First-principles data

Q: What does HSE06 give for Zn6STe5 (P3m1) (-1.5% biaxial strain in the (10-10) plane)?
A: The calculated bandgap energy is 1.42 eV.

Q: What does PET-OMat-S (machine-learned potential) give for Sc2PSb (P63/mmc) (on the lattice of Sc2PBi)?
A: The bulk elastic modulus is 68 GPa.

Task: estimate the MACE-MPA-0 (machine-learned potential) result for Rb₂Li₂ZrS₄ (C2, no. 5).
Answer: polycrystalline shear wave velocity 1.649 km/s and Debye temperature from elastic constants 179.8 K

As measured, unstrained CsMnCl3 (R3m) has a volume of 28.11 Å³/atom (diffraction).
Q: What does PET-OMat-S (machine-learned potential) give for cubic cesium manganese trichloride (under biaxial strain of +1.5% in the (001) plane)?
A: The atomic volume is 27.9 Å^3/atom.

Task: estimate the r2SCAN-L result for VMnFeMg (P4/nmm, no. 129) (remark: doubtful).
Answer: net spin moment 0.96 μB/atom

Q: What does HSE06 give for AuScO₂ (R3̄m, no. 166)?
A: The bulk elastic modulus is 148 GPa.

Task: estimate the HSE06 result for LiNaBi₂Te₄ (P2/m, no. 10).
Answer: calculated bandgap energy 1.61 eV

Q: What does RPA@r2SCAN give for CaRhC (P42/mmc)?
A: The E_form is 0.00 eV atom⁻¹.

Q: What does vdW-DF3-opt1 give for AgLiCdSiSe₄ (I4̄, no. 82)?
A: The atomic volume is 24.3 Å^3/atom.

In the lab, WSe2 (monolayer, P63/mmc) shows a hole mass of 0.45 m_e (monolayer, temperature dependence of Shubnikov-de Haas oscillation amplitude).
Q: What does rev-vdW-DF2 give for tungsten diselenide (WSe₂) (P6̄m2, no. 187) (1.5 GPa)?
A: The direction-averaged hole mass mh (harmonic mean) is 0.931 m_0.

Task: estimate the HSE06 result for cubic scandium trifluoride (uniaxial strain ∥ [110]: -1%).
Answer: calculated minimum direct band gap 9.292 eV

Q: What does MN15-L give for Au₄CdHgBr₈ (Amm2, no. 38)?
A: The E_onset (α = 10 μm⁻¹) is 3.869 eV, the optical reflectance for 589 nm light is 14.63 %, the 589 nm refractive index is 2.239, the k at 589 nm is 0.001, the 193 nm refractive index is 1.764 and the k at 193 nm is 1.349.

Task: estimate the r²SCAN result for tricalcium tungstate (Ca₃WO₆) (P2₁/c, no. 14) (+2.4% [100] uniaxial strain, lateral dimensions fixed).
Answer: E_onset (α = 10 μm⁻¹) 4.013 eV, optical reflectance for 589 nm light 13.91 %, 589 nm refractive index 2.189, k at 589 nm 0.000, 193 nm refractive index 1.614 and k at 193 nm 0.515

Task: estimate the HLE17 result for Al₅Sb₃Se₃ (Pmm2, no. 25) (uniaxial strain ∥ [010]: +2.4%).
Answer: calculated minimum direct band gap 1.400 eV

Task: estimate the GGA-PBEsol result for Mg₂SnSiAs₄ (I4̄, no. 82).
Answer: E_onset (α = 10 μm⁻¹) 1.801 eV, optical reflectance for 589 nm light 43.14 %, 589 nm refractive index 4.330, k at 589 nm 1.432, 193 nm refractive index 1.211 and k at 193 nm 2.432

Task: estimate the GW (G₀W₀@r2SCAN) result for Sr₂Pb₄O₄BrCl₃ (P1, no. 1) (under biaxial strain of -2% in the (001) plane).
Answer: calculated bandgap energy 3.34 eV

Task: estimate the GGA-PBEsol result for BaBiSbO6 (P312).
Answer: atomic volume 16.5 Å^3/atom

Task: estimate the GGA-PBEsol result for KClF6 (R-3m) (-0.8% biaxial strain in the (11-20) plane).
Answer: atomic volume 15.2 Å^3/atom

Task: estimate the r2SCAN+rVV10 result for HfPd2Se6 (C2/m) (+2% biaxial strain in the (010) plane).
Answer: lattice parameter a 12.47 Å, b 3.686 Å, unit cell dimension c 10.55 Å, ρ_calc 6.657 g/cm^3, mean distance to the closest neighbouring atom 2.538 Å and minimum first-shell distance around Pd 2.489 Å

Task: estimate the r²SCAN result for Ca2LuRuO6 (P4/mmm).
Answer: net spin moment 0.27 μB/atom

Q: What does GGA-PBEsol give for Ba₂Sc₂O₅ (P4/mmm, no. 123) (20 GPa)?
A: The Voigt–Reuss–Hill shear modulus is 66.36 GPa, the modulus of elasticity (Hill average) is 178.7 GPa, the elastic modulus C11 is 304.1 GPa, the elastic modulus C12 is 221.7 GPa and the elastic modulus C13 is 135.1 GPa.

Q: What does r²SCAN give for palladium monotelluride (PdTe) (Fm3̄m, no. 225)?
A: The bulk elastic modulus is 103 GPa.

Task: estimate the GGA-PBEsol result for PtCoAl (C2/m).
Answer: lattice parameter a 8.025 Å, b 3.834 Å, unit cell dimension c 5.157 Å, ρ_calc 12.05 g/cm^3, mean distance to the closest neighbouring atom 2.548 Å and β (conventional cell) 102.7 °

As measured, unstrained TeO2 (P41212) has an optical gap of 3.5 eV.
Q: What does r²SCAN give for γ-tellurium dioxide (P2₁2₁2₁, no. 19) ([010]–[100] shear strain: +6.75%)?
A: The calculated bandgap energy is 3.35 eV.